We ran MEAM (force field) on MnFe$_{2}$Ni$_{3}$ (#38) and found that its cell volume per atom is 11.6 Å^3/atom. When Sc2Ir3Zn (P-3m1) is calculated with GGA-PBEsol, the cell volume per atom is 15.2 Å^3/atom. When Co2Ag2Cu (R3m) is calculated with GGA-PBEsol, the cell volume per atom is 13.3 Å^3/atom. We ran GGA-PBEsol on Ni$_{7}$Al (#139) and found that its cell volume per atom is 10.6 Å^3/atom. When HfGa$_{2}$Al$_{3}$ (#115) is calculated with GGA-PBEsol, the cell volume per atom is 17.6 Å^3/atom. We ran GGA-PBEsol on Ti$_{2}$VSi$_{2}$Ge (#65) and found that its cell volume per atom is 14.0 Å^3/atom. We ran r²SCAN on BaSr$_{2}$Fe$_{2}$PbO$_{9}$ (#164) and found that its cell volume per atom is 12.8 Å^3/atom. When FeSi$_{4}$As$_{2}$P$_{2}$ (#1) is calculated with GGA-PBEsol, the cell volume per atom is 16.6 Å^3/atom. We ran r²SCAN on BaZn$_{2}$Bi$_{2}$ (#164) and found that its cell volume per atom is 31.2 Å^3/atom. When ZrTiCo$_{2}$Ge$_{2}$ (#8) is calculated with HSE, the cell volume per atom is 14.5 Å^3/atom. When AgCuAl$_{3}$ (#107) is calculated with r²SCAN, the cell volume per atom is 15.1 Å^3/atom. When cubic Laves phase LaIr$_{2}$ is calculated with r²SCAN+rVV10, the cell volume per atom is 18.8 Å^3/atom. As measured, it has a volume of 18.92 Å³/atom (diffraction). When 2H-tungsten disulphide (#194) is calculated with PET-OMat-S+D3(BJ) (machine-learned potential), the cell volume per atom is 17.6 Å^3/atom. When WS2 (P63/mmc) is measured, the volume is 17.68 Å³/atom (diffraction). When NbMo$_{2}$Se$_{6}$ (#8) is calculated with rVV10, the cell volume per atom is 21.6 Å^3/atom. When ScYAsBi (#160) is calculated with PET-OMat-S (machine-learned potential), the cell volume per atom is 25.9 Å^3/atom. We ran HSE06+D3 on SbAsO$_{3}$ (#14) and found that its cell volume per atom is 16.6 Å^3/atom. In the lab, SbAsO3 (P21/c) shows a volume of 16.22 Å³/atom (diffraction). When Ti$_{4}$CrPd$_{3}$ (#123) is calculated with GGA-PBEsol, the cell volume per atom is 14.7 Å^3/atom. We ran PET-OMat-S+D3(BJ) (machine-learned potential) on barium zincate (BaZnO$_{2}$) (#152) and found that its cell volume per atom is 17.2 Å^3/atom. In experiments on BaZnO2 (P3121), the volume is 17.00 Å³/atom (diffraction). When Ru$_{2}$Co$_{2}$NiSi$_{10}$ (#12) is calculated with r²SCAN, the cell volume per atom is 13.4 Å^3/atom. We ran DFT-LDA on wurtzite silicon carbide and found that its cell volume per atom is 10.2 Å^3/atom. Experiment gives it a volume of 10.34 Å³/atom (diffraction). When Ga2SeSTe (Cc) is calculated with PET-MAD-S 1.6 (machine-learned potential), the cell volume per atom is 27.4 Å^3/atom. When Ga$_{4}$BNP$_{4}$ (#8) is calculated with GGA-PBEsol, the cell volume per atom is 16.3 Å^3/atom. When Ti$_{2}$MnRh$_{2}$AuAl$_{2}$ (#115) is calculated with r²SCAN, the cell volume per atom is 14.2 Å^3/atom. When Ti$_{2}$MoPt (#123) is calculated with r²SCAN, the cell volume per atom is 15.6 Å^3/atom.